| Compound | Space group | System | Functional | Remark | Work function φ [eV] | measured |
|---|---|---|---|---|---|---|
| Ag₃In intermetallic | Pmmn | (100) surface, 9.4 Å thin film | HSE06 | - | 4.39 | - |
| CaNiIn₂ intermetallic | Cmcm | (001) surface, 15.0 Å thin film | HSE06 | - | 4.05 | - |
| Ba₃MgAg₂ intermetallic | P4/mmm | (110) surface, 11.4 Å thin film | HSE06 | - | 2.34 | - |
| Co₄PdNi intermetallic | Amm2 | (010) surface, 5.1 Å thin film | HSE06 | doubtful | 4.30 | - |
| barium lanthanum oxide Ba₂LaO₃ | Immm | (010) surface, 10.6 Å thin film | PBEsol | - | 2.27 | - |
| lanthanum copper tin antimonide LaCu₂SnSb | P4/nmm | (110) surface, 4.4 Å thin film | r²SCAN+SOC | doubtful: the cells may differ in a second way, such as a distortion that only some of them made, so their differences needn't come from the stated change | 4.05 | - |
| TaNbCrFe intermetallic | P4mm | (110) surface, 8.6 Å thin film | HSE06 | doubtful | 4.56 | - |
| palladium tin antimonide Pd₆SnSb₂ | P6̄2m | (101̄0) surface, 19.3 Å thin film | r2SCAN | - | 4.62 | - |
| Ta₆Nb intermetallic | C2/m | (100) surface, 10.3 Å thin film | BEEF-vdW | - | 4.32 | - |
| Pt₅Pd intermetallic | P4/mmm | (110) surface, 5.9 Å thin film | r2SCAN | - | 5.61 | - |
| Ti₃FeIr₂ intermetallic | P4/mmm | (110) surface, 6.2 Å thin film | r²SCAN+rVV10 | - | 4.35 | - |
| 1T'-WTe2 | P21/m | sheet, 2 layers | r²SCAN+D3(BJ) | - | 4.62 | WTe2 (Pmn21): work function 4.9 eV ((001) face, laser ARPES) |
| SnMoS3Se | C2/m | sheet, 1 layer | r²SCAN+rVV10 | doubtful | 5.79 | - |
| PtSeTe | C2/m | (010) surface, 6.0 Å thin film | HSE06 | - | 5.39 | - |
| strontium rhodium arsenide SrRh₂As₂ | P2₁/c | (001) surface, 16.7 Å thin film | PBEsol | - | 4.22 | - |
| MoNbS₂Se₂ | - | substitutional tellurium impurity at the sulfur site (next to 1 Mo and 2 Nb) in a sheet, 1 of 12 replaced | PBEsol | doubtful | 5.53 | - |
| strontium lanthanum telluride Sr₂LaTe₃ | P3̄m1 | (101̄0) surface, 11.9 Å thin film | HSE06 | - | 3.28 | - |
| Fe₈Al₃ intermetallic | R3̄m | (101̄1) surface, 3.4 Å thin film | PBEsol | - | 4.15 | - |
| zirconium nickel silicide ZrNiSi₂ | Cmcm | (001) surface, 9.6 Å thin film | r2SCAN | - | 4.49 | - |
| barium manganese oxide Ba₂MnO₄ | I4/mmm | (100) surface, 9.8 Å thin film | HSE06 | not the ground state | 3.74 | - |
| tantalum vanadium silicide Ta₂VSi₂ | P4/mbm | (100) surface, 9.7 Å thin film | r2SCAN | - | 4.44 | - |
| LaInAl intermetallic | P6̄m2 | (112̄0) surface, 9.5 Å thin film | AM05 | - | 3.51 | - |
| yttrium scandium silicide YScSi | I4/mmm | (100) surface, 8.3 Å thin film | r²SCAN+D3(BJ) | - | 3.29 | - |
| GaNiFe₂ inverse Heusler alloy | - | (110) surface, 8.0 Å thin film | r2SCAN | - | 4.82 | - |
| Sc₅Co₄Ga intermetallic | P4/mmm | (110) surface, 6.6 Å thin film | r2SCAN | - | 4.03 | - |
| Au₂InSn intermetallic | - | film with its surfaces parallel to the (112̄0) planes, thickness ≈ 8 Å, indices referred to the ordered cell, Al substituted for the outermost In | LDA | - | 4.76 | - |
| In₂PSb | P2₁/m | (010) surface, 11.0 Å thin film | HSE06 | - | 4.27 | - |
| cesium hexabromouranate(IV) (Cs₂UBr₆) | Fm3̄m | (111) surface, 19.1 Å thin film | PBEsol | doubtful: the run may have ended in a false, metastable or unconverged electronic or spin state | 4.06 | - |
| nickel diantimonide (NiSb₂) | Pa3̄ | (001) surface, 9.3 Å thin film | r2SCAN | - | 4.31 | - |
| rhenium chromium oxide ReCr₂O₆ | P4₂/mnm | (001) surface, 9.0 Å thin film | r2SCAN | - | 3.82 | - |
| NbNi₂ intermetallic | P6₃/mmc | (101̄0) surface, 4.1 Å thin film | HSE03 | - | 4.02 | - |
| ZrAg4 | Immm | (001) surface, 7.3 Å film | SCAN+rVV10 | - | 3.51 | - |